DFT results

Task: estimate the r²SCAN result for the Co1 Ru1 Sc2 (110) surface in No. 225 (film 8.8 angstroms in thickness).
Answer: work function 4.03 eV

Q: What does LDA give for V(S)^{0} in As1 S1 Th1 in No. 129 (24-atom supercell)?
A: The density of states within about 0.4 eV of the Fermi level is 0.474 states/eV per atom.

Task: estimate the rVV10+U result for the α-uranium trioxide (10-10) surface in No. 164 (film 9.8 angstroms in thickness).
Answer: calculated band gap 1.69 eV
In the lab, UO3 (P-3m1) shows a band gap of 2.26 eV (film, UV-vis spectroscopy).

Task: estimate the mBEEF result for Cd1 Mg2 Se4 Zn1 in No. 156.
Answer: electron effective mass 0.18 m_e

Q: What does r2SCAN-L give for a 2D sheet of Se8 Ti3 Zr1 in No. 166 (2L)?
A: The work function is 5.37 eV.

Task: estimate the HSE06 result for Fr2TaOCl5 in I4mm.
Answer: electron effective mass 1.85 m_e

Task: estimate the SCAN+rVV10 result for a (11-20) film of Ta2VC2 (about 9 Å thick (on the ordered crystal's own axes)).
Answer: work function 3.69 eV

Task: estimate the PBEsol result for the Ca1 Pt5 Y4 (101) surface in No. 123 (film 6.8 angstroms in thickness).
Answer: surface energy 1.55 J/m2

Task: estimate the rev-vdW-DF2 result for Ga substituting for Cd (next to 1 Se and 5 Te) in Cd2SeTe in P4/nmm (12.5% Ga).
Answer: density of states within about 0.4 eV of the Fermi level 0.273 states/eV per atom

Q: What does vdW-DF-cx give for La4 O1 S1 Se4 in No. 38 (remark: doubtful: it includes the strain energy of another functional's geometry)?
A: The formation energy is -2.38 eV/atom.

Q: What does HSE06+D3(BJ) give for a 2D sheet of GeP (germanium phosphide) in No. 160 (4L) (remark: doubtful)?
A: The electron affinity is 4.39 eV.

Task: estimate the r²SCAN result for Ta8HfVB12 in C2/m.
Answer: formation energy -0.85 eV/atom

Task: estimate the HSE06 result for a neutral O interstitial in NbFeB4 in P6/mmm (24-atom cell, from the pure elements) (remark: doubtful: it includes the strain energy of another functional's geometry).
Answer: formation energy 4.17 eV

Task: estimate the PBEsol result for Ga4 Hg1 Sb4 Te1 in No. 160.
Answer: lowest optical phonon at the zone centre (negative if imaginary) 20.94 cm⁻¹

Q: What does HSE06 give for AgGaSO in I212121?
A: The calculated band gap is 1.38 eV.

Task: estimate the HSEsol result for the (100) surface of Ba2CdBi2 in Cmc21 (7.5 Å film) (remark: doubtful: it includes the strain energy of another functional's geometry).
Answer: surface energy 0.66 J/m2

Q: What does PBEsol give for Hf9Zr3N5F in P1 (far pair) (remark: doubtful: the reference from which the result counts may be unsound)?
A: The interaction energy of the pair (negative for attraction) is -0.020 eV.

Task: estimate the PBEsol result for the (101) surface of AuGaSe2 in I-42m (15.4 Å film).
Answer: surface energy 0.29 J/m2

Q: What does PBEsol give for a (110) film of MgSc3In2 (about 8 Å thick, with Al for the outermost In)?
A: The work function is 3.85 eV.

Q: What does r2SCAN+rVV10 give for P(S) (site 1 of 2) in In8 S2 Se5 Te1 in No. 156 (substituted fraction x = 1/6) (remark: doubtful: it includes the strain energy of another functional's geometry)?
A: The substitution energy is 1.93 eV.

Q: What does r²SCAN give for As1 P2 Sb3 Sc6 in No. 12?
A: The volume is 22.2 Å³/atom.

Task: estimate the r²SCAN result for the (100) surface of NiS2 in Pnnm (13.6 Å film).
Answer: density of states within about 0.2 eV of the Fermi level 0.774 states/eV per atom

Task: estimate the r²SCAN result for Ca(Ba)^{0} in Ba1 Ca3 Pd1 in No. 221 (35-atom supercell).
Answer: density of states within about 0.4 eV of the Fermi level 0.813 states/eV per atom

Task: estimate the r2SCAN+rVV10 result for S(P) in Au1 K1 P1 Rb1 in No. 40 (substituted fraction x = 1/8) (remark: doubtful: it includes the strain energy of another functional's geometry).
Answer: substitution energy -0.21 eV